According to HSE06 hybrid DFT, a slab model of the (0001) surface of CoNi₃Cu₂ (≈12 Å thick, Ni → Pd substitution at the outermost Ni sites) has a calculated band gap Eg of 0.00 eV. According to HSE06 hybrid DFT, tetragonal ScPd₅Zn₄ (P4/mmm) has a calculated band gap Eg of 0.00 eV. According to HSE06 hybrid DFT, monoclinic Gd₂Cl₃ (gadolinium sesquichloride) (C2/m) has a calculated max. energy gap near EF of 0.769 eV, a calculated HOMO-LUMO energy gap ΔEHL of 0.769 eV and a largest single-site spin moment (m_max) of 7.040 Bohr magnetons. When it is measured, the band gap is 0.85 eV (from slope of log resistivity vs 1/T, resistivity versus temperature). When Gd2Cl3 (phase not stated) is measured, the ordered moment is 5.5 μB (single crystal, for Gd, Gd1 site (octahedra bases), not saturated at 14.5 K, neutron diffraction). According to DFT (PBEsol), rhombohedral BaIrRh₂In₄ (R3̄m) has a lowest optical phonon frequency at Γ (imaginary shown as negative) of 68.81 cm⁻¹. According to HSE06 hybrid DFT, tetragonal Cs₅HF₄ (I4/m) has a calculated direct band gap of 4.794 eV. At the revTPSS level, neutral V_Ge (next to 2 Ge and 2 Sn) in orthorhombic ordered Sn₀.₅Si₀.₁₂₅Ge₀.₃₇₅ (Pmm2) (supercell size: 32 atoms, reference: pure elements) (remark: doubtful: it includes the strain energy of another functional's geometry) shows a defect formation enthalpy ΔHf of 0.60 eV. According to BEEF-vdW, a (001) slab of cubic Rh₄InSe₈ (F4̄3m) (15.8 Å thick film) has a DOS within ~0.2 eV of EF of 0.505 states/eV per atom. According to PBEsol+DMFT, a (101) slab of tetragonal Fe₈Si (I4/mmm) (6.2 Å thick film) has a highest long-lived on-site d-electron moment in the paramagnetic (PM) phase of 2.240 Bohr magnetons and a max. instantaneous d moment of 2.591 Bohr magnetons. According to DFT (PBEsol), tetragonal ordered Sc₂Si₀.₅Ge₀.₅O₅ (I4̄m2) has a speed of sound (longitudinal, polycrystalline) of 8.786 km/s, a polycrystalline transverse sound velocity of 4.817 km/s and an elastic-constant Debye temperature TD of 685.0 K. At the r2SCAN+D3(BJ) level, a 2D slab of monoclinic ordered MoS₁.₅Te₀.₅ (C2/m) (2 ML) shows a hole conductivity effective mass (directional harmonic mean) of 2.233 m_0. At the DFT (PBEsol) level, hexagonal Mg₂InN (P6₃/mmc) shows a DOS within ~0.2 eV of EF of 0.280 states/eV per atom, a shear modulus (VRH average) of 24.20 GPa, a VRH Young's modulus of 64.46 GPa, a C11 of 168.5 GPa, a C12 of 46.94 GPa and a C13 of 16.92 GPa. According to r2SCAN meta-GGA, a neutral Cu vacancy (11-fold site) in AgCu5P (P4/mmm) (28-atom cell) has an average nearest-neighbor outward relaxation at the defect site of -0.011 Å and a displacement d_max of the most displaced host atom of 0.104 Å. According to r2SCAN meta-GGA, a (100) slab of CaBe2Ge2-type SrPd₂Sb₂ (9.3 Å thick film) has an electron work function of 3.99 eV. According to HSE06 hybrid DFT, a (100) slab of tetragonal V₄N₃ (I4/mmm) (6.1 Å thick film) has an electron work function of 3.27 eV. At the Hartree-Fock level, cubic NaAg₃ZrS₄ (P4̄3m) shows a C11 of 35.76 GPa, a C12 of 5.99 GPa, a C44 of -16.60 GPa and a highest Γ-point phonon frequency of the simulation cell of 375.2 cm⁻¹. According to DFT (PBEsol), P substituting for S in SrCuSF (P4/nmm) (1 in 8) has a calculated max. energy gap near EF of 1.523 eV and a calculated HOMO-LUMO energy gap ΔEHL of 0.000 eV. Experiment gives undoped SrCuSF (P4/nmm) a band gap of 3.1 eV. At the r2SCAN meta-GGA level, a neutral N vacancy (next to 5 Ti and 1 V) in Ti2VCN2 (I4mm) (30-atom cell, from the pure elements) shows a defect formation enthalpy ΔHf of 2.57 eV. According to DFT (PBEsol), a (100) slab of tetragonal SrMnNiAs₂ (I4̄m2) (6.0 Å thick film) has a surface formation energy of 1.17 J/m^2. According to DFT (PBEsol), a (100) slab of tetragonal ordered AlP₀.₂Sb₀.₈ (I4̄) (9.5 Å thick film) has a VBM depth below vacuum of 4.64 eV. At the r2SCAN meta-GGA level, a neutral F vacancy in CsClF2 (Pnnm) (32-atom cell) shows an average nearest-neighbor outward relaxation at the defect site of -0.232 Å and a displacement d_max of the most displaced host atom of 0.233 Å. According to r2SCAN+SOC, neutral V_Hf in tetragonal HfTa₂MoC₄ (I4̄m2) (supercell size: 32 atoms, reference: pure elements) has a defect formation enthalpy ΔHf of 4.58 eV. According to r2SCAN meta-GGA, tetragonal RhNiAl₂ (P4/mmm) has a cell parameter a of 4.024 Å and a cell parameter along the c axis of 9.353 Å. At the TM level, a (010) slab of monoclinic Ta₂VO₆ (C2/m) (7.4 Å thick film) shows a largest single-site spin moment (m_max) of 2.586 Bohr magnetons. At the r2SCAN+D3(BJ) level, a 2D slab of monoclinic GaS (gallium(II) sulfide) (C2/m) (3 ML) shows an EA of 3.54 eV.